DFT results

Calculations on a (11-20)-oriented As2In5N3 surface (R-3m) (5.2 Å film) with DFT-HSE06 (remark: doubtful: this k-mesh is coarse for a metal) yield a conduction band minimum below the vacuum level of 3.77 eV. Calculations on Ge4La2Ni3Pt (P-4m2) with DFT-PBEsol yield an average volume per atom of 17.1 Å^3/atom. Calculations on a neutral Ta vacancy in Ti5TaAl2C4 (P-3m1) (48-atom cell, from the pure elements) with AM05 (remark: doubtful: it includes the strain energy of another functional's geometry) yield a defect formation energy of 6.42 eV. Calculations on a (11-20)-oriented Pb4S2Se3Sn surface (R-3m) (6.4 Å film) with DFT-r2SCAN yield a conduction band minimum below the vacuum level of 3.93 eV. Calculations on FeIr6Mn (P4/mmm) with DFT-PBEsol yield a net spin moment of 0.51 μ_B/atom. Experimentally, undoped BaO3Zr (cubic perovskite, Pm-3m) has a band gap of 5.3 eV. With DFT-HSE06, we obtain for the Ir_Zr defect in BaO3Zr (I4/mcm) (1 in 6) a calculated maximum gap around the Fermi energy of 1.819 eV, a calculated energy gap between occupied and unoccupied states of 0.000 eV, a total spin moment ms of the cell of 1 Bohr magnetons and a largest atomic spin magnetic moment of 0.669 Bohr magnetons. In the lab, GeO2 (P42/mnm) shows a band gap of 4.68 eV (rutile, 10 K, optical absorption). With r2SCAN0, we obtain for rutile GeO2 a calculated maximum gap around the Fermi energy of 4.984 eV and a calculated energy gap between occupied and unoccupied states of 4.984 eV. With DFT-r2SCAN, we obtain for Ba2Ge2Mg6Si (Amm2) a DOS within ~0.4 eV of EF of 0.352 states/eV per atom and a ΔH_mix relative to Ba2Mg6Ge3 (P-62m) and Ba2Mg6Si3 (P-62m) of -0.058 meV/atom. Calculations on a (100)-oriented Ga5Mn2 surface (P4/mbm) (4.3 Å film) with HISS (remark: doubtful) yield a spin polarization P close to the Fermi level of -3.35 %. With DFT-HSE06, we obtain for CdSe2Sn (P-1) a calculated energy gap between occupied and unoccupied states of 0.065 eV. Calculations on the (101) surface of Nb2WSi2 (P4/mbm) (9.3 Å film) with r2SCAN+SOC yield a surface formation energy of 2.52 J/m^2. With DFT-r2SCAN, we obtain for a neutral H interstitial in TaMoRh3Co3 (P-6m2) (24-atom cell) (remark: doubtful: the result may have an error that comes from the set-up or the analysis) a DOS within ~0.4 eV of EF of 0.621 states/eV per atom. Calculations on the Ti_Sc defect in F4InSc (P-1) (1 in 6) with DFT-r2SCAN yield a total spin moment ms of the cell of 1 Bohr magnetons and a largest atomic spin magnetic moment of 0.760 Bohr magnetons. With DFT-HSE06, we obtain for the Te_Mg defect (12-fold site) in B7Mg (C2/m) (1 in 8) a substitution energy of 8.65 eV. Calculations on Fe substituting for Mo (site 1 of 2) in δ-MoN (P63mc) (1 in 16) with DFT-r2SCAN yield a cell length a of 5.741 Å, a lattice parameter c of 5.608 Å, a ⟨d⟩ from the doped site to its 6 NNs of 2.171 Å and a ΔV/V (per-atom volumes) of -0.412 %. Calculations on CCaNNi (P4/nmm) with r2SCAN+rVV10 yield an average volume per atom of 10.9 Å^3/atom. With vdW-DF, we obtain for a (110) film of CaCuGaLa (about 10 Å thick) a work function φ of 2.26 eV. With DFT-HSE06, we obtain for the v_Cu[0] defect in Al3Cu2Sc (P6/mmm) (36-atom cell, from the pure elements) (remark: doubtful: it includes the strain energy of another functional's geometry) a defect formation energy of 0.73 eV. With DFT-PBEsol, we obtain for AgLa2Pt3Si4 (P-4m2) a stiffness matrix element C33 of 224.0 GPa, a stiffness matrix element C44 of 79.43 GPa and a ν (Hill average) of 0.306. Calculations on Al3CoIrNi (Amm2) with DFT-PBEsol yield a lowest q = 0 optical phonon frequency ν_opt (minus sign if imaginary) of 110.7 cm^-1. With DFT-PBEsol, we obtain for a (100)-oriented BeHg3Te4 surface (I-42m) (12.6 Å film) (remark: doubtful: the cells may differ in a second way, such as a distortion that only some of them made, so their differences needn't come from the stated change) a conduction band minimum below the vacuum level of 4.28 eV. Calculations on the Pb_Ge defect in Al4GePt3Sr2 (P-4m2) (1 in 4) with r2SCAN+SOC (remark: doubtful: it includes the strain energy of another functional's geometry) yield a substitution energy of 0.81 eV. With PET-MAD-S 1.6 (machine-learned potential), we obtain for a (100)-oriented CaGe2PdPt surface (P4/nmm) (6.5 Å film) a surface formation energy of 1.00 J/m^2. With DFT-r2SCAN, we obtain for a sheet of ordered NiSe0.5S1.5 a conduction band minimum below the vacuum level of 5.24 eV.